DFT results

When CaZnO2 (R3m) is calculated with PBEsol, the lowest zone-centre optic mode frequency (negative when imaginary) is 83.68 1/cm, the average ε_∞ is 4.211 and the n_avg (long-wavelength limit, mean over directions) is 2.052. When HfVO4 (P21) (alternating spin-up and spin-down (010) planes) is calculated with HSE06, the calculated electronic band gap is 2.64 eV. We ran MACE-MPA-0 (machine-learned potential) on TlNbS3 (Pnma) (remark: doubtful: it relaxed to a cell whose proportions differ from the given one's by over 8%) and found that its atomic volume is 24.0 A^3/atom. When Pt8Ge3Si5 (Pm) (+0.5% biaxial strain in the (001) plane) is calculated with PBEsol, the calculated electronic band gap is 0.00 eV. When CdZnS2 (P3m1) (+0.5% biaxial strain in the (0001) plane) is calculated with PBEsol, the atomic volume is 22.1 A^3/atom. We ran PBEsol on CsCl-type LaHg (Pm-3m) (remark: without LO-TO splitting) and found that its maximum zone-center phonon frequency (no LO-TO splitting) is 80 1/cm. When ordered WSe1.5Te0.5 (P3m1) (under biaxial strain of +2% in the (0001) plane) is calculated with rev-vdW-DF2, the lattice constant a is 3.426 angstrom, the lattice constant c is 13.23 angstrom, the volumetric mass density is 9.042 g/cm^3, the ⟨d_NN⟩ is 2.595 angstrom, the smallest first-neighbour distance of tellurium is 2.727 angstrom and the longest Te bond length in the first coordination shell is 2.727 angstrom. We ran r2SCAN on HfPtSe4 (P2/m) (+3% biaxial (100) strain at constant perpendicular cell length) and found that its calculated minimum direct band gap is 0.769 eV. When ordered Ga0.5In1.5O3 (Cm) is calculated with LDA (remark: doubtful), the direction-averaged hole mass m_h (harmonic mean) is 1.411 m_e. We ran HSE06@PBE on monoclinic hafnium dioxide (under biaxial strain of -3% in the (001) plane) and found that its calculated minimum direct band gap is 6.134 eV. Experimentally, unstrained HfO2 (monoclinic, P21/c) has a smallest direct gap of 5.61 eV (powder, 300 K, diffuse reflectance). When LiAgSe (P4/nmm) (under biaxial strain of +2% in the (001) plane) is calculated with MACE-MPA-0 (machine-learned potential), the atomic volume is 18.8 A^3/atom. When SnSrTi2O6 (Amm2) is calculated with SevenNet-l3i5 (machine-learned potential), the formation energy from the elements is -2.70 eV atom⁻¹. When NaCl-type strontium sulphide is calculated with PBE, the calculated electronic band gap is 2.50 eV. When SrS (Fm-3m) is measured, the band gap is 4.32 eV (an indirect gap, at an unstated temperature). We ran PBEsol on Fe2CoPt2Cu3 (Pmm2) and found that its volumetric mass density is 12.67 g/cm^3, its ⟨d_NN⟩ is 2.482 angstrom, its lattice constant a is 3.534 angstrom, its b is 3.822 angstrom, its lattice constant c is 7.289 angstrom and its average distance from the Cu site to its 12 nearest neighbors is 2.584 angstrom. When delafossite copper indium oxide (R-3m) (under biaxial strain of +1% in the (0001) plane) is calculated with revPBE, the atomic volume is 15.0 A^3/atom. As measured, unstrained CuInO2 (R-3m) has a volume of 13.60 Å³/atom (diffraction). When RuIrCuNi (P4mm) (using the RuIrCuAl cell parameters) is calculated with PBEsol, the ⟨d_NN⟩ is 2.524 angstrom and the average distance from the Ni site to its 8 nearest neighbors is 2.511 angstrom.